Simulation summary

As measured, unstrained AgAlO2 (Pna21) has a volume of 12.73 Å³/atom (diffraction). Calculations on orthorhombic silver aluminium oxide (biaxial ε∥ = +2.4%, (010) plane) with DFT (PBEsol) yield an average volume per atom of 12.8 Å3/atom.
With PET-OMat-S (machine-learned potential), we obtain for Ruddlesden-Popper Sr3Fe2O6 (No. 139) (biaxial ε∥ = +1.2%, (110) plane) an average volume per atom of 14.6 Å3/atom.
In experiments on SrTiO3 (Pm-3m), the volume is 11.91 Å³/atom (diffraction). With DFT (PBEsol), we obtain for cubic SrTiO3 (Pm-3m) an average volume per atom of 11.8 Å3/atom.
Calculations on Bi1 Ga1 O3 (No. 161) (biaxial ε∥ = -2.25%, (0001) plane) with PET-OMAD-S (machine-learned potential) yield an average volume per atom of 11.7 Å3/atom.
Experimentally, SiSe2 (Ibam) has a volume of 28.28 Å³/atom (diffraction). With DFT (PBE), we obtain for silicon(IV) selenide (No. 180) an average volume per atom of 32.6 Å3/atom.
Calculations on Ca2 O6 Pb1 Zr1 (No. 123) with PET-OMat-S (machine-learned potential) yield an average volume per atom of 14.7 Å3/atom.
Experiment gives La1 Rb1 S2 (R-3m) a volume of 30.54 Å³/atom (293 K, diffraction). Calculations on La1 Rb1 S2 (No. 166) with DFT (PBEsol) yield an average volume per atom of 29.7 Å3/atom.
With DFT (PBE), we obtain for ordered Sn0.25Si0.75 (No. 42) (biaxial ε∥ = -1.5%, (010) plane) an average volume per atom of 24.8 Å3/atom.
Experimentally, AlAs (F-43m) has a volume of 22.67 Å³/atom (diffraction). With DFT (PBEsol), we obtain for wurtzite AlAs (P63mc) an average volume per atom of 23.0 Å3/atom.
Calculations on B4 Nb1 Sc1 (No. 47) with MACE-MPA-0 (machine-learned potential) yield an average volume per atom of 9.6 Å3/atom.
With DFT (PBE), we obtain for Ba2CdOsO6 (Fm-3m) an average volume per atom of 14.9 Å3/atom.
With EAM (force field), we obtain for Co3 Cu2 Ni3 (No. 166) (external pressure of 10 GPa) an average volume per atom of 10.6 Å3/atom.
Calculations on Co1 Mn3 Ni4 (No. 65) (biaxial ε∥ = -0.8%, (001) plane) with DFT (PBE) yield an average volume per atom of 11.8 Å3/atom.
Calculations on Co2 Cu1 Ni1 (No. 25) (biaxial ε∥ = -3.6%, (001) plane) with EAM (force field) yield an average volume per atom of 10.8 Å3/atom.
Calculations on F4 Na1 Tl1 (No. 166) with DFT (PBEsol) yield an average volume per atom of 13.6 Å3/atom.
With MACE-MPA-0 (machine-learned potential), we obtain for ordered ZnSe0.5Te0.5 (No. 156) (external pressure of 8 GPa) an average volume per atom of 23.6 Å3/atom.
Calculations on FeSbO4 (F222) with MACE-MPA-0 (machine-learned potential) yield an average volume per atom of 13.0 Å3/atom.
With MACE-MPA-0 (machine-learned potential), we obtain for As2 Ga2 Sr1 (No. 14) (biaxial ε∥ = -3%, (001) plane) an average volume per atom of 24.1 Å3/atom.
With DFT-LDA, we obtain for Sn2AsBr (Amm2) (at 1.5 GPa) an average volume per atom of 24.7 Å3/atom.
Experimentally, unstrained NbC (Fm-3m) has a volume of 11.16 Å³/atom (diffraction). Calculations on B1 niobium(IV) carbide (biaxial ε∥ = +0.8%, (001) plane) with SevenNet-0 (machine-learned potential) yield an average volume per atom of 11.6 Å3/atom.
Experimentally, unstrained ZnTe (F-43m) has a volume of 28.22 Å³/atom (diffraction). Calculations on sphalerite zinc telluride (+1.5% [110] uniaxial strain) with PBE+D3(BJ) yield an average volume per atom of 28.3 Å3/atom.
In the lab, unstrained Cs6OCl4 (R-3c) shows a volume of 38.18 Å³/atom (diffraction). With DFT (PBEsol), we obtain for Cs6OCl4 (R-3c) (+0.8% uniaxial strain along [11-20]) an average volume per atom of 37.5 Å3/atom.
As measured, La2O3 (Ia-3) has a volume of 18.62 Å³/atom (diffraction). With DFT (PBEsol), we obtain for cubic lanthanum(III) oxide an average volume per atom of 17.9 Å3/atom.
With RPBE, we obtain for Cr1 N2 Ta1 (No. 25) an average volume per atom of 9.8 Å3/atom.
With DFT (PBEsol), we obtain for Al2 Co2 Cu1 Ir1 (No. 115) an average volume per atom of 15.0 Å3/atom.
Calculations on Ga1 Mg1 O4 Y1 (No. 107) with DFT (PBE) yield an average volume per atom of 11.7 Å3/atom.
Calculations on Al2 Ga1 Ge1 Sr2 (No. 25) (biaxial ε∥ = +0.75%, (100) plane) with DFT (PBEsol) yield an average volume per atom of 25.9 Å3/atom.
Calculations on NbAg5Sn2 (Pmm2) with DFT (PBEsol) yield an average volume per atom of 18.3 Å3/atom.
Calculations on Cr1 F6 K2 Mg1 (No. 139) with LDA+U yield an average volume per atom of 12.9 Å3/atom.
Calculations on N5 Nb2 Ti2 V1 (No. 107) with PET-OMat-S (machine-learned potential) yield an average volume per atom of 10.1 Å3/atom.
With DFT-LDA, we obtain for N2 O1 Ti2 (No. 36) an average volume per atom of 15.9 Å3/atom.
With DFT-LDA, we obtain for Al2GeSiO7 (Cm) an average volume per atom of 10.2 Å3/atom.